Computed values

At the r²SCAN level, tetragonal VTi₂Sc (P4/mmm) shows a Js of 0.018 T and an electron spin polarisation at εF of 77 %. At the r2SCAN+U level, orthorhombic VMg₁₄CuO₁₆ (Pmmm) shows a Js of 0.078 T and an electron spin polarisation at εF of 100 %. Experiment gives Fe2P (P-62m) a saturation moment per atom of 0.9567 μB (hexagonal Fe2P type, magnetisation). According to r²SCAN, hexagonal diiron phosphide (Fe₂P) (P6̄2m) has a Js of 1.11 T and an electron spin polarisation at εF of -62 %. According to r²SCAN, Ca3NbO6 (P21/c) has a Js of 0.088 T and an electron spin polarisation at εF of -100 %. At the r²SCAN level, tetragonal Rh₃CoTi₄ (P4/mmm) shows a Js of 0.072 T and an electron spin polarisation at εF of 17 %. According to r²SCAN, orthorhombic MnCuSrSe₃ (Cmcm) has a Js of 0.36 T and an electron spin polarisation at εF of 90 %. According to r2SCAN+U, orthorhombic TiMgRbF₆ (Imma) has a Js of 0.084 T. According to r2SCAN+rVV10, monoclinic C₈H₁₄N₄NiO₈ (C2/c) has a Js of 0.083 T.